First-principles data

With B3LYP, we obtain for PbAl<sub>2</sub>ZrO<sub>6</sub> in R32 a computed E<sub>g</sub>^dir of 4.488 eV. Calculations on InGaAl2N4 in P-42m, tetragonal with GLLB-SC yield a computed E<sub>g</sub>^dir of 3.316 eV. With B3LYP, we obtain for ZrSi3O8 in Cmmm a computed E<sub>g</sub>^dir of 5.119 eV. With SCAN, we obtain for SnSi<sub>6</sub>C<sub>7</sub> in R3m ((0001) biaxial strain, ε = -1%) a computed E<sub>g</sub>^dir of 2.641 eV. With HSE06@PBE, we obtain for NaSb<sub>2</sub>NbO<sub>6</sub> in P4mm (at 4 gigapascals) a computed E<sub>g</sub>^dir of 2.262 eV. Calculations on TlAlF4 in I4/mcm (-0.75% biaxial strain in the (110) plane) with DFT (PBE) yield a computed E<sub>g</sub>^dir of 4.214 eV. With DFT (PBEsol), we obtain for a two-dimensional structure of InTaS<sub>2</sub>Se<sub>2</sub> a computed E<sub>g</sub>^dir of 0.420 eV. With GW (G0W0 from LDA), we obtain for AlP in F-43m (at the lattice parameters of AlAs) a computed E<sub>g</sub>^dir of 2.983 eV. When unstrained AlP (F-43m) is measured, the smallest direct gap is 3.6 eV (298 K). With GW (G0W0 from PBE), we obtain for tetragonal WO<sub>3</sub> in P4/nmm a computed E<sub>g</sub>^dir of 1.192 eV. In experiments on WO3 (P21/c), the smallest direct gap is 3.5 eV (direct optical gap, photoelectrochemical). Calculations on Ge<sub>3</sub>Si<sub>3</sub>N<sub>8</sub> in Pm with PBE0@PBE yield a computed E<sub>g</sub>^dir of 5.664 eV. Calculations on TiGe<sub>2</sub>O<sub>6</sub> in C2 with hybrid DFT (HSE06) yield a computed E<sub>g</sub>^dir of 6.086 eV. Calculations on alpha-BeI<sub>2</sub> with rev-vdW-DF2 yield a computed E<sub>g</sub>^dir of 4.005 eV. With HSE06@PBE, we obtain for RbNaBeF<sub>4</sub> in P6<sub>3</sub> a computed E<sub>g</sub>^dir of 8.535 eV. Calculations on MgCdZn<sub>2</sub>O<sub>4</sub> in R3m with r2SCAN+rVV10 yield a computed E<sub>g</sub>^dir of 0.820 eV. Calculations on Pb<sub>2</sub>SSe in R-3m (at 0.5 gigapascals) with hybrid DFT (HSE06) yield a computed E<sub>g</sub>^dir of 0.693 eV. As measured, PbS0.5Se0.5 (alloy, Fm-3m) at ambient pressure has a band gap of 0.33 eV (300 K). With rev-vdW-DF2, we obtain for Mg5ZnO6 in P2/m (+2.25% shear strain between [001] and [100]) a computed E<sub>g</sub>^dir of 3.582 eV. With PBE+D3, we obtain for BiSb<sub>3</sub>SeTe<sub>5</sub> in R3m (-1.5% uniaxial deformation along [1-100]) (remark: doubtful: the gap is so narrow that the bands may be crossed or inverted) a computed E<sub>g</sub>^dir of 0.126 eV. With DFT (r2SCAN), we obtain for Al<sub>4</sub>PAsSb<sub>2</sub> in P3m1 a computed E<sub>g</sub>^dir of 0.740 eV. With GW (G0W0 from PBE), we obtain for zinc blende ZnO (ε<sub>biax</sub> = -1.5% in the (111) plane, all other strains zero) a computed E<sub>g</sub>^dir of 1.766 eV. Experiment gives unstrained ZnO (zinc blende, F-43m) a band gap of 3.27 eV. With PBEsol+D3, we obtain for AlBN<sub>2</sub> in P-4m2 a computed E<sub>g</sub>^dir of 2.934 eV. Calculations on In<sub>3</sub>GaS<sub>6</sub> in R3 with HSEsol yield a computed E<sub>g</sub>^dir of 1.456 eV. Calculations on Sr<sub>6</sub>CN<sub>2</sub>Te in P4/mmm (at 6 gigapascals) with hybrid DFT (HSE06) yield a computed E<sub>g</sub>^dir of 0.685 eV. Calculations on Mg4As2O9 in P-3 (at 6 GPa) with DFT (r2SCAN) yield a computed E<sub>g</sub>^dir of 2.166 eV. With hybrid DFT (HSE06), we obtain for Ga<sub>3</sub>Al<sub>2</sub>N<sub>5</sub> in R3m a computed E<sub>g</sub>^dir of 3.641 eV. As measured, Al0.4Ga0.6N (alloy, wurtzite, P63mc) has a band gap of 4.22 eV (film, 295 K, optical transmission).